- TaPbSe2 [P-6m2]: DFT-PBEsol V/N 23.7 Å³/atom [measured: volume = 23.96 Å³/atom (diffraction)]
- wurtzite indium nitride, neutral N self-interstitial (N(i)), periodic cell with 36 atoms: PBEsol+D3 (remark: doubtful: the moment doesn't fit the electron count, so bands are partly filled on this k-mesh) cell spin magnetic moment 1.518 μB, largest single-site spin moment (m_max) 0.571 μB
- Te2GeO6(010) surface [P21/c], 10.3 Å thick: PBE+D3 E_vac − E_VBM 6.51 eV
- C2Si(11-20) surface [P3m1], 8.8 Å thick: PW91 CBM depth below vacuum 4.90 eV